Task: estimate the DFT-r2SCAN result for TiVN2 in #123.
Answer: magnetic moment 0.00 μB per atom

Task: estimate the r2SCAN+U result for KBaPuO4 in I4mm.
Answer: magnetic moment 0.00 μB per atom

Task: estimate the DFT-r2SCAN result for Ce4YN5 in #139.
Answer: magnetic moment 0.00 μB per atom

Task: estimate the DFT-r2SCAN result for InNpO4 in #65.
Answer: magnetic moment 0.00 μB per atom

Task: estimate the r2SCAN+U result for Sr4MnRe2O12 in #166.
Answer: magnetic moment 0.00 μB per atom

Task: estimate the DFT-r2SCAN result for GdRu2Ge2 in I4/mmm.
Answer: magnetic moment 1.44 μB per atom
In experiments on GdRu2Ge2 (I4/mmm), the saturation moment per atom is 1.4 μB (in a saturating field, 2 K, vibrating-sample magnetometry).

Task: estimate the DFT-r2SCAN result for FePd4Au3 in #123.
Answer: magnetic moment 0.50 μB per atom

Q: What does r2SCAN+U give for Li5Cu3Ni2O10 in #2?
A: The magnetic moment is 0.00 μB per atom.

Task: estimate the DFT-r2SCAN result for Hf2Mn12P7 in #174.
Answer: magnetic moment 0.00 μB per atom

Task: estimate the DFT-r2SCAN result for Ti4TaNb in P-1.
Answer: magnetic moment 0.00 μB per atom

Q: What does r2SCAN+rVV10 give for Na3Ce3SnS8 in #166?
A: The magnetic moment is 0.00 μB per atom.

Task: estimate the r2SCAN+U result for Rb3CuMn2Cl9 in C2/m.
Answer: magnetic moment 0.00 μB per atom